Crystal & Symmetry & experiment & Theory & Cell volume per atom [Å³/atom] \\
\hline
scheelite-type hafnium silicate & - & HfSiO4 (I41/amd): volume 10.73 Å³/atom (diffraction) & r²SCAN & 9.7 \\
ErPt & Cmcm & - & r²SCAN & 21.3 \\
Mg4Cd4Zn7GeSe16 & I-4 & - & r²SCAN & 25.6 \\
Ba$_{4}$O(O$_{2}$)$_{3}$ & P4mm & - & PBE0 & 17.8 \\